Computed values

| compound | symmetry | system | functional | remark | cell volume per atom [Å³ per atom] | experiment |
|---|---|---|---|---|---|---|
| TiMoCN | #164 | - | r2SCAN-L | - | 10 | - |
| ordered Zr<sub>0.5</sub>Ti<sub>0.5</sub>O<sub>2</sub> | #5 | (001) plane strained biaxially by +1.5% | PBEsol | - | 13 | - |
| TaWTi2C4 | Pmm2 | - | PET-OMat-S (machine-learned potential) | - | 11 | - |
| Sb<sub>3</sub>GaS<sub>4</sub>Te<sub>2</sub> | #8 | - | r2SCAN | - | 34 | - |
| V7Cr | P-4m2 | - | HISS | - | 13 | - |
| Au4PdSn3 | Pmm2 | - | HSE06 | - | 22 | - |
| RuPt<sub>2</sub>Zn | #123 | - | HSE12s | - | 14 | - |
| Ga6SbAs5 | Cm | - | PBEsol | - | 24 | - |
| TiFeCuIn | #216 | - | LDA | not the ground state | 14 | - |
| RbSnAs | #156 | - | PET-OMat-S+D3(BJ) (machine-learned potential) | - | 33 | - |
| TaMn<sub>4</sub>Os | #216 | - | r2SCAN+rVV10 | - | 12 | - |
| PtIr | #59 | - | rev-vdW-DF2 | - | 15 | - |
| RbYS<sub>2</sub> | #194 | (10-10) plane strained biaxially by +0.75% | r2SCAN-L | - | 27 | unstrained RbYS2 (R-3m): volume = 26.95 Å³/atom (302 K, diffraction) |
| CsRbLiRhBr6 | P3m1 | - | PET-OMAD-S (machine-learned potential) | - | 30 | - |
| BaAs<sub>2</sub>B<sub>2</sub>O<sub>7</sub> | #155 | - | r2SCAN | - | 13 | - |
| WRu<sub>4</sub>Al<sub>3</sub> | #139 | - | r2SCAN | - | 14 | - |
| hexagonal diamond Sn | P63/mmc | - | MS2 | - | 35 | Sn (I41/amd): volume = 27.06 Å³/atom (298 K, diffraction) |
| MoN | #194 | (11-20) plane strained biaxially by +1.2% | HSE06 | - | 10 | unstrained MoN (P63mc): volume = 10.01 Å³/atom (diffraction) |
| Ti<sub>4</sub>GaGe | #123 | - | r2SCAN | - | 16 | - |
| TiRhCu<sub>2</sub>Al<sub>8</sub> | #89 | - | r2SCAN+D3(BJ)-ATM | - | 15 | - |
| Ga3AlP4 | P-4m2 | - | SevenNet-0 (machine-learned potential) | - | 21 | - |
| Ga<sub>2</sub>Al<sub>3</sub>PN<sub>4</sub> | #160 | - | PBEsol+D3(BJ) | - | 12 | - |
| InGa<sub>5</sub>PAs<sub>5</sub> | #156 | - | HSE06 | - | 23 | - |
| LiScAuGa | #216 | - | LDA | - | 15 | - |
| VNb<sub>2</sub>TaC<sub>4</sub> | #25 | - | PET-OMat-S (machine-learned potential) | - | 11 | - |
| HfZrCN | P4/mmm | - | LDA | - | 12 | - |
| Ba<sub>2</sub>YZrO<sub>6</sub> | #12 | (001) plane strained biaxially by -1.2% | GAM | - | 16 | - |
| Mg<sub>2</sub>HfGe<sub>3</sub>O<sub>10</sub> | #8 | - | r2SCAN | - | 11 | - |
| NaAgS | P-6m2 | - | MACE-MPA-0 (machine-learned potential) | - | 23 | - |
| In3Al3P5Bi | P3m1 | - | LDA | - | 24 | - |
| LaGa2Al4 | Cmmm | - | HSE06 | - | 19 | - |
| CaB<sub>2</sub>HfO<sub>6</sub> | #167 | (0001) plane strained biaxially by -3.6% | r2SCAN+SOC | - | 11 | - |